DFT results

Within DFT (r2SCAN), ordered Ta0.5Nb0.5B2 (space group P6/mmm, no. 191) is found to have a volume of 9 Å³/atom.
Within DFT (r2SCAN), hafnium indium carbide (space group R-3m, no. 166) is found to have a volume of 18 Å³/atom.
pyrochlore lead pyrotantalate (space group Fd-3m, no. 227) was studied in hybrid DFT (HSE06), where its volume equals 14 Å³/atom.
ZrNb3N4 (space group P-6m2) was studied in DFT (r2SCAN), where its volume equals 11 Å³/atom.
Within DFT (r2SCAN), Ca3N3Os (space group Cmcm, no. 63) is found to have a volume of 16 Å³/atom.
CuZn (space group P213, no. 198) was studied in DFT (r2SCAN), where its volume equals 13 Å³/atom. Measurements on CuZn (Pm-3m) find a volume of 12.77 Å³/atom (diffraction).
CdK2Se4Si (space group Pca21, no. 29) was studied in r²SCAN+rVV10, where its volume equals 29 Å³/atom.
Within DFT (r2SCAN), ordered Pt3Ga0.5Al0.5 (space group Fm-3m, no. 225) is found to have a volume of 15 Å³/atom.